DFT results

Crystal, Space group, System, measured, Theory, Remark, Volume [Å³/atom]
ordered Sn₀.₂₅Si₀.₂₅Ge₀.₅, P-4m2, -, -, PBEsol, -, 24.6
tantalum (Ta), Im-3m, ε_biax = +1% in the (001) plane, unstrained Ta (Im-3m): volume = 18.01 Å³/atom (diffraction), PBEsol, -, 17.8
HfSiC₂, P-4m2, -, -, vdW-DF-cx, -, 13.1
wurtzite cadmium sulphide, P6₃mc, -, volume = 25.12 Å³/atom (diffraction), PBE+D3(BJ), -, 24.8
MoRuNiAl, P4mm, -, -, MACE-MPA-0 (machine-learned potential), -, 13.5
PtAu, P4/mmm, -, -, PET-MAD-S 1.6 (machine-learned potential), doubtful: it relaxed to a cell whose proportions differ from the given one's by over 8%, 16.5
2H-SiC, P63mc, -0.8% biaxial strain in the (11-20) plane, unstrained SiC (P63mc): volume = 10.34 Å³/atom (diffraction), r²SCAN+D4, -, 10.1
sodium zinc antimonide (NaZnSb), P4/nmm, under 2 GPa, NaZnSb (P4/nmm) at ambient pressure: volume = 24.61 Å³/atom (diffraction), PBE+D3(BJ), -, 22.2